ScYSi2O7 [C2] was studied in PBEsol, where its calculated minimum vertical band gap equals 4.949 eV. CaCdF4 [P4/mmm] was studied in HSE06@PBE, where its calculated minimum vertical band gap equals 6.298 eV. In2AlAs2Sb [I-4m2] was studied in HSE06, where its calculated minimum vertical band gap equals 0.570 eV. Within GLLB-SC, Ta2O5 [Cmmm] (+2% (100) biaxial strain) is found to have a calculated minimum vertical band gap of 4.823 eV. Experiment gives unstrained Ta2O5 (Amm2) a band gap of 4.0 eV (powder, diffuse reflectance). Within LDA, AgH4AsO4 [P2/m] is found to have a calculated minimum vertical band gap of 1.170 eV. Pb2Hg3SeTe4 [Imm2] (+2.4% [001]/[100] shear strain) was studied in HSE06, where its calculated minimum vertical band gap equals 1.223 eV. AlB2P2Sb [P3m1] (pressure: 10 GPa) was studied in HSE06@PBE, where its calculated minimum vertical band gap equals 1.546 eV. YAlN2 [P3m1] was studied in PBE, where its calculated minimum vertical band gap equals 1.270 eV. 2H epsilon-GaSe was studied in GW (G0W0 from PBE), where its calculated minimum vertical band gap equals 1.711 eV. When it is measured, the smallest direct gap is 2.03 eV (ε, single crystal, optical absorption). Ga6PN5 [P31m] ((0001) biaxial strain, ε∥ = +1.5%, ε⊥ = 0) was studied in PBEsol, where its calculated minimum vertical band gap equals 1.170 eV. Within PW91, Ge4SSe2Te [Pm] (+1% biaxial strain in the (001) plane, other dimensions held) is found to have a calculated minimum vertical band gap of 0.708 eV. Within LDA, Rb4SnS4 [P-43m] (lattice fixed to that of Cs4SnS4) is found to have a calculated minimum vertical band gap of 1.701 eV. ScYO3 [P3m1] was studied in GW (G0W0 from PBE), where its calculated minimum vertical band gap equals 5.761 eV. AlPS2Te2 [C2] (-1.5% (001) biaxial strain) was studied in HSE06, where its calculated minimum vertical band gap equals 1.034 eV. Li5F3Cl2 [R-3m] (pressure: 3 GPa) was studied in r2SCAN, where its calculated minimum vertical band gap equals 5.683 eV. geikielite (MgTiO3) [R-3] was studied in HSEsol, where its calculated minimum vertical band gap equals 5.296 eV. As measured, it has a band gap of 3.7 eV (geikielite).